Computed values

Within EAM (force field), NiAg2Al5 in Pmm2 (remark: doubtful: it relaxed to a cell whose proportions differ from the given one's by over 8%) is found to have a volume of 16 Å3/atom.
Bi3GaO6 in R3 was studied in WC, where its volume equals 15 Å3/atom.
Within DFT-PBE, cubic BaTiO3 in Pm-3m is found to have a volume of 13 Å3/atom. Measurements on it find a volume of 12.87 Å³/atom (diffraction).
BaCaSi4 in C2221 was studied in DFT-PBEsol, where its volume equals 23 Å3/atom.
Within r2SCAN+D3(BJ), zinc-blende SiC is found to have a volume of 10 Å3/atom. Experimentally, SiC (F-43m) has a volume of 10.35 Å³/atom (diffraction).
ordered Zn0.25Cd0.75S0.75Se0.25 in Cm was studied in optB88-vdW, where its volume equals 26 Å3/atom.
InAl5As6 in P3m1 was studied in DFT-PBEsol (remark: doubtful), where its volume equals 24 Å3/atom.
MoSeTe in P63mc was studied in rev-vdW-DF2, where its volume equals 23 Å3/atom.